{"compound": "rock-salt CdS", "space_group": "Fm-3m", "system": "at 5 GPa", "method": "SevenNet-0 (machine-learned potential)", "volume per atom [A^3/atom]": 19.6, "expt.": "CdS (F-43m) at ambient pressure: volume 24.81 Å³/atom (diffraction)"}
{"compound": "ScPd2Ga4", "space_group": "R-3m", "system": "-2% uniaxial strain along [11-20]", "method": "PET-OMAD-S (machine-learned potential)", "volume per atom [A^3/atom]": 16.3}